First-principles data

compound & symmetry & case & functional & remark & result & observed \\
\hline
W$_{3}$N$_{2}$ & R-3m & - & RPA@r²SCAN & - & ΔH$_{f}$ -0.21 eV atom⁻¹ & - \\
Hg$_{2}$Cd$_{2}$Se$_{3}$S & C2 & - & MACE-MPA-0+D3(BJ) (machine-learned potential) & - & ΔH$_{f}$ -0.40 eV atom⁻¹ & - \\
CaMnBrCl5 & P1 & - & rVV10 & - & bulk modulus 16 GPa & - \\
AlZnPtRu & F-43m & - & N12 & - & atomic volume 13.5 Å3/atom & - \\
ZrSiO$_{4}$ (zirconium silicate) & P6$_{3}$mc & - & DFT-HSE06 & - & computed energy gap 6.41 eV & ZrSiO4 (I41/amd): band gap = 7.1 eV (estimate from synchrotron-excited luminescence spectra) \\
GeC (germanium carbide) & R-3m & (10-10) in-plane biaxial strain of -1.5% & DFT-PBEsol & - & total energy per atom referenced to zero strain 7.790 meV per atom; average in-plane stress (σ$_{xx}$ + σ$_{yy}$)/2 (tensile > 0) -6.760 GPa & - \\
PbScMg$_{2}$ & P4/mmm & - & DFT-r2SCAN & - & N(E) within ~0.2 eV of E$_{F}$ 0.374 states/eV per atom; Fermi-surface average of v$_{F}$ 6.431 10⁵ m/s & - \\
In$_{5}$P$_{2}$As$_{2}$Sb & Imm2 & - & DFT-PBEsol & - & Voigt–Reuss–Hill shear modulus 26.14 GPa; E$_{Hill}$ 67.87 GPa; Voigt-Reuss-Hill Poisson ratio ν$_{VRH}$ 0.298; empirically estimated Vickers hardness 3.947 GPa; polycrystalline P-wave velocity 4.129 km/s; speed of sound (shear waves, polycrystal) 2.215 km/s & - \\
GaPdYMg & F-43m & - & DFT-r2SCAN & - & density 6.163 g/cm³; mean NN distance 2.936 Å; lattice constant a 6.781 Å; avg. NN distance at the Pd site (8 neighbors) 2.936 Å & - \\
RuCoMn$_{2}$Y$_{2}$Ge$_{4}$ & C222 & - & DFT-r2SCAN & - & lowest q = 0 optical phonon frequency ν$_{opt}$ (minus sign if imaginary) 62.33 1/cm & - \\
HgAu$_{2}$GeTe$_{4}$ & I-42m & [100] axis strained uniaxially by +1% & PET-MAD-S 1.6 (machine-learned potential) & - & lowest q = 0 optical phonon frequency ν$_{opt}$ (minus sign if imaginary) 10.79 1/cm & - \\
wolframite-type indium vanadate & - & (001) in-plane biaxial strain of +3% & DFT-PBEsol & without LO-TO splitting & highest-frequency Γ mode without LO–TO splitting 773 1/cm & unstrained InVO4 (Cmcm): highest zone-centre phonon = 918 cm⁻¹ (Raman) \\